When unstrained MoIr (Pmma) is measured, the volume is 14.64 Å³/atom (diffraction). Within HSE06, B19 MoIr in Pmma (-1% uniaxial strain along [001]) is found to have a V/N of 14 Å³ per atom. tetragonal BaPdPbSi2 in I4mm, tetragonal was studied in GGA-PBEsol, where its V/N equals 23 Å³ per atom.